Calculated properties

tetragonal MgHg₄STe₄ in I4̄m2, no. 119, (001) biaxial strain, ε = +0.75% by B3PW91 → calculated band-gap energy 0.63 eV
wurtzite BeS in P63mc by PBEsol on HSE06 bands + SOC → c-axis component of the electron mobility tensor at room temperature 730.8 cm²/(V s), p-type carrier mobility at room temperature (orientational average) 148.8 cm²/(V s), basal-plane hole mobility at room temperature 169.8 cm²/(V s), 300 K hole mobility along the crystallographic c axis 106.9 cm²/(V s), average μh in the strain plane at room temperature 138.4 cm²/(V s), μh (300 K, perpendicular to the strained plane) 169.8 cm²/(V s)
tetragonal Gd₅YAg₄Al₂ in I4/mmm, no. 139 by DFT-PBEsol → B0 67 GPa
cubic Ca₃PbO₅ in P4̄3m, no. 215 by DFT-r2SCAN → formation energy -2.23 eV per atom
hexagonal YNi₂Al in P6₃/mmc, no. 194 by MACE-MPA-0 (machine-learned potential) → shear modulus (VRH average) 48.55 GPa, modulus of elasticity (Hill average) 122.3 GPa, C11 166.9 GPa, C12 66.44 GPa, C13 46.01 GPa, C33 124.7 GPa
Au3Li in P4/mmm, on the lattice of Au3Zn by BEEF-vdW → lowest zone-centre optic mode frequency (negative when imaginary) 52.26 cm^-1
AuZn3 in Pm-3m by DFT-HSE06 → calculated band-gap energy 0.00 eV; vs expt.: AuZn3 (primitive cubic, Pm-3n): band gap = 0 eV (a metal, no gap)
LaCu3 in R-3m by r2SCAN+SOC → average DOS within approximately ±0.2 eV of the Fermi level 0.607 states/eV per atom, average vF 4.403 10⁵ m/s
θ-Al₂O₃, at 3 gigapascals by DFT-r2SCAN → lattice parameter along the a axis 11.72 Å, length of lattice vector b 2.896 Å, c-axis lattice parameter 5.598 Å, ρ 3.673 g/cm^3, mean nearest-neighbour (NN) spacing 1.778 Å, min. O–1NN distance 1.748 Å; vs expt.: Al2O3 (C2/m): a = 11.795, b = 2.91, c = 5.621 Å (powder, diffraction structure refinement, on the paper's own axes); Al2O3 (θ, C2/m) at ambient pressure: density = 3600 kg/m³ (approximate value)
tetragonal YFe₂Ge₂ in I4/mmm, no. 139 by DFT-PBEsol (remark: doubtful) → c-axis lattice parameter 9.994 Å; vs expt.: a = 3.968, c = 10.463 Å (ThCr2Si2-type tetragonal, X-ray powder diffraction refinement)
trigonal ScHf₃O₂S₂ in P3m1, no. 156 by DFT-HSE06 → average DOS within approximately ±0.2 eV of the Fermi level 0.442 states/eV per atom
rhombohedral Cd₄ZnS₄Se in R3m, no. 160 by HISS+SOC → calculated band-gap energy 2.45 eV
RbCl2F in P4/mmm, -0.5% uniaxial strain along [100] by BEEF-vdW → energy relative to the unstrained structure 0.098 meV/atom, σ_uniaxial (tensile > 0) -0.125 GPa
tetragonal Ba₂In₂O₅ in I4̄2m, no. 121 by DSH → calculated minimum vertical band gap 4.531 eV; vs expt.: Ba2In2O5 (Ima2): optical gap = 2.94 eV (at an unstated temperature, by diffuse reflectance spectroscopy, on a polycrystal)
orthorhombic GeSiC in Imm2, no. 44 by DFT-r2SCAN (remark: without LO-TO splitting) → ω_max(Γ) 688 cm^-1
orthorhombic CrFeCoGaC in Pmmm, no. 47 by PBEsol+DMFT → maximum PM-phase persistent d-shell moment 1.214 Bohr magnetons, maximum equal-time d-shell moment 2.212 Bohr magnetons, mass enhancement m*/m 2.514